* Zr2S (P63/mmc): r2SCAN+SOC cell volume per atom 20.4 Å³ per atom
* diniobium pentoxide (C2/m), ε_[100] = +1.6%, uniaxial: DFT (PBEsol) cell volume per atom 17.9 Å³ per atom [measured: unstrained Nb2O5 (C2/m): volume 14.64 Å³/atom (diffraction)]
* Hg3MgS4 (P-43m): DFT (PBEsol) cell volume per atom 24.6 Å³ per atom
* CdIn2SiO6 (R3), +2.25% biaxial strain in the (0001) plane: DFT (PBEsol) cell volume per atom 11.7 Å³ per atom
* rhombohedral elemental bismuth, -0.8% (11-20) biaxial strain: DFT-LDA cell volume per atom 33.5 Å³ per atom [measured: unstrained Bi (R-3m): volume 35.07 Å³/atom (78 K, diffraction)]
* In2CoNiSb2 (R3m): r2SCAN+rVV10 cell volume per atom 19.4 Å³ per atom
* Ag3Sb11 (Cm): r2SCAN+rVV10 cell volume per atom 32.8 Å³ per atom
* BaSrICl3 (R3m): SevenNet-l3i5 (machine-learned potential) cell volume per atom 36.5 Å³ per atom
* Sr2AuBi (Fm-3m): TM cell volume per atom 30.7 Å³ per atom
* Ba2NiN2 (Fmmm): r2SCAN+rVV10 cell volume per atom 21.2 Å³ per atom
* D022 VNi3 (I4/mmm), +1.5% (001) biaxial strain: r2SCAN meta-GGA cell volume per atom 11.0 Å³ per atom [measured: unstrained VNi3 (I4/mmm): volume 11.31 Å³/atom (diffraction)]
* MgIn4GaO8 (R3m): MACE-MPA-0 (machine-learned potential) cell volume per atom 13.2 Å³ per atom